{"formula": "Pd2In3", "sg": "P-3m1", "xc": "DFT-PBE", "formation energy [eV atom⁻¹]": -0.46, "observed": "formation enthalpy = -276.1 kJ/mol (powder, 320 K, tin solution calorimetry)"}
{"formula": "ZrTaGe2Si2", "sg": "C2", "xc": "DFT-PBEsol", "formation energy [eV atom⁻¹]": -0.52}
{"formula": "ordered Hg0.8Mg0.2Se0.2Te0.8", "sg": "R3m", "xc": "DFT-PBEsol", "formation energy [eV atom⁻¹]": -0.26}
{"formula": "Ba3SnS4", "sg": "Pm-3m", "xc": "DFT-PBEsol", "formation energy [eV atom⁻¹]": -1.67}
{"formula": "CoRh5Gd2B2", "sg": "P4/mbm", "xc": "PBE+U", "formation energy [eV atom⁻¹]": -0.52}
{"formula": "SnMgSeTe", "sg": "P-6m2", "xc": "rev-vdW-DF2", "formation energy [eV atom⁻¹]": -0.43}
{"formula": "ordered Rb0.5K0.5NbO3", "sg": "P4/mmm", "xc": "DFT-PBEsol", "formation energy [eV atom⁻¹]": -2.56}
{"formula": "GeBi2Se2Te2", "sg": "Imm2", "xc": "DFT-PBE", "remark": "doubtful: it includes the strain energy of another functional's geometry", "formation energy [eV atom⁻¹]": -0.14}
{"formula": "V3HfO8", "sg": "P2/m", "xc": "DFT-PBE", "formation energy [eV atom⁻¹]": -2.51}
{"formula": "SnTiPb2O6", "sg": "P4/mmm", "xc": "r2SCAN+rVV10", "remark": "doubtful: it includes the strain energy of another functional's geometry", "formation energy [eV atom⁻¹]": -2.18}
{"formula": "K2Cu2SeTe", "sg": "P4mm", "xc": "DFT-r2SCAN", "formation energy [eV atom⁻¹]": -0.67}
{"formula": "Ag2In2SSe3", "sg": "C2", "xc": "DFT (LDA)", "formation energy [eV atom⁻¹]": -0.39}
{"formula": "CaTiO3 (calcium titanate)", "sg": "Amm2", "xc": "WC", "remark": "doubtful: it includes the strain energy of another functional's geometry", "formation energy [eV atom⁻¹]": -3.20, "observed": "CaTiO3 (Pnma): formation enthalpy = -1660.6 kJ/mol, or -3.4422 eV/atom (298 K)"}
{"formula": "CdP2 (cadmium diphosphide)", "sg": "I4122", "xc": "PET-OMAD-S (machine-learned potential)", "formation energy [eV atom⁻¹]": -0.11}
{"formula": "KSbO3 (potassium metaantimonate)", "sg": "R-3", "xc": "DFT-PBEsol", "remark": "doubtful: it includes the strain energy of another functional's geometry", "formation energy [eV atom⁻¹]": -1.72}
{"formula": "ordered MgS0.5Te0.5", "sg": "P3m1", "xc": "SevenNet-0 (machine-learned potential)", "formation energy [eV atom⁻¹]": -1.10}
{"formula": "ordered Na0.5Li0.5Ta0.5Nb0.5O3", "sg": "R3", "xc": "DFT-r2SCAN", "formation energy [eV atom⁻¹]": -2.83}
{"formula": "Al2Ta3Ti3C4", "sg": "P-3m1", "xc": "DFT-PBEsol", "formation energy [eV atom⁻¹]": -0.77}
{"formula": "Co12NdB6", "sg": "R-3m", "xc": "DFT-PBE", "formation energy [eV atom⁻¹]": -0.35}
{"formula": "Ba2MnAlF9", "sg": "P21", "xc": "PBE+U", "formation energy [eV atom⁻¹]": -3.84}
{"formula": "ordered Ba0.5Sr0.5Pd2P2", "sg": "C2/m", "xc": "DFT-r2SCAN", "remark": "doubtful: it includes the strain energy of another functional's geometry", "formation energy [eV atom⁻¹]": -0.87}
{"formula": "InBC", "sg": "P63/mmc", "xc": "DFT-PBEsol", "formation energy [eV atom⁻¹]": 0.43}
{"formula": "InGaAs2", "sg": "P3m1", "xc": "PBE+D3(BJ)", "formation energy [eV atom⁻¹]": -0.21}
{"formula": "Ni3IrGeSi3", "sg": "Pm", "xc": "DFT-r2SCAN", "formation energy [eV atom⁻¹]": -0.48}
{"formula": "In3P2As", "sg": "I-4m2", "xc": "optB88-vdW", "remark": "doubtful: it includes the strain energy of another functional's geometry", "formation energy [eV atom⁻¹]": -0.21}
{"formula": "β-quartz silica", "xc": "DFT-r2SCAN", "formation energy [eV atom⁻¹]": -3.01, "observed": "SiO2 (α): formation enthalpy = -910.7 kJ/mol (single crystal, 298.15 K, calorimetry)"}
{"formula": "In3As2Sb", "sg": "P1", "xc": "PBEsol+D3", "remark": "doubtful: it includes the strain energy of another functional's geometry", "formation energy [eV atom⁻¹]": -0.14}
{"formula": "ordered Hf0.25Zr0.5Ti0.25S2", "sg": "P-42m", "xc": "DFT-r2SCAN", "remark": "doubtful: it includes the strain energy of another functional's geometry", "formation energy [eV atom⁻¹]": -1.49}
{"formula": "Pb3Zr", "sg": "I4/mmm", "xc": "SevenNet-l3i5 (machine-learned potential)", "formation energy [eV atom⁻¹]": 0.06}
{"formula": "Sn6Cu2Ag3Co", "sg": "P-3m1", "xc": "DFT-PBEsol", "formation energy [eV atom⁻¹]": -0.02}
{"formula": "ordered As2S1.5Te1.5", "sg": "C2/m", "xc": "PET-OMat-S (machine-learned potential)", "remark": "doubtful: it includes the strain energy of another functional's geometry", "formation energy [eV atom⁻¹]": 0.04}
{"formula": "Co2YF8", "sg": "I-42m", "xc": "PBE+U", "formation energy [eV atom⁻¹]": -3.02}